We ran r²SCANh on Cu16Zn8HfGe7S32 (P-4) and found that its volume is 19 A^3/atom. When Te2Se (P6_3mc, no. 186) is calculated with rev-vdW-DF2, the volume is 30 A^3/atom. We ran vdW-DF-cx on TiNiAu (P4/nmm) and found that its volume is 14 A^3/atom. When K2Ge(PO4)2 (P-3) is calculated with r²SCAN+rVV10, the volume is 14 A^3/atom. When Ba4As2Te (Pnma, no. 62) is calculated with r²SCAN+rVV10, the volume is 40 A^3/atom. When ScAg3Hg4 (Im-3m, no. 229) is calculated with r²SCAN, the volume is 20 A^3/atom. We ran r²SCANh on TcIn7Ga24P32 (P-43m, no. 215) and found that its volume is 21 A^3/atom. When Sc10Zr10Ru15Ag9Si (I4) is calculated with r²SCAN, the volume is 17 A^3/atom. When LuV6S8 (P-3m1, no. 164) is calculated with r²SCAN, the volume is 17 A^3/atom. When Ca3Mg2RuO3 (P4/nmm, no. 129) is calculated with r²SCAN+rVV10, the volume is 16 A^3/atom. We ran r²SCAN on TaNi4Zn (F-43m, no. 216) and found that its volume is 12 A^3/atom. When AgCu2AsS4 (I-4, no. 82) is calculated with HSE06+D3, the volume is 19 A^3/atom. When Tl2Mg11Cd4Te16 (Cm) is calculated with r²SCAN, the volume is 34 A^3/atom. We ran r²SCANh on Sr4RuO6 (R-3c) and found that its volume is 15 A^3/atom. When Mo4PdInN2 (P2/m, no. 10) is calculated with r²SCAN, the volume is 13 A^3/atom. We ran r²SCAN on SmMgCu (P-62m, no. 189) and found that its volume is 22 A^3/atom. When Nb3As2S2 (P63/mmc) is calculated with r²SCAN, the volume is 19 A^3/atom. When P2O3 (P-1, no. 2) is calculated with HSE06+D3, the volume is 14 A^3/atom. Measurements on P2O3 (P21/m) find a volume of 16.60 Å³/atom (diffraction). We ran r²SCAN on Sr2LaAl2O7 (I4/mmm, no. 139) and found that its volume is 12 A^3/atom. When YSb4Te2 (R-3m, no. 166) is calculated with r²SCAN+D4, the volume is 32 A^3/atom. When In3P3Se4S8 (C2) is calculated with HSE06+D3, the volume is 24 A^3/atom. When Na2Ta3N4 (P-3m1, no. 164) is calculated with r²SCAN+rVV10, the volume is 13 A^3/atom. When Sn5O6 (P2_1/c, no. 14) is calculated with r²SCAN+rVV10, the volume is 17 A^3/atom. We ran r²SCAN on Zr4Pt13Au3 (C2/m, no. 12) and found that its volume is 16 A^3/atom.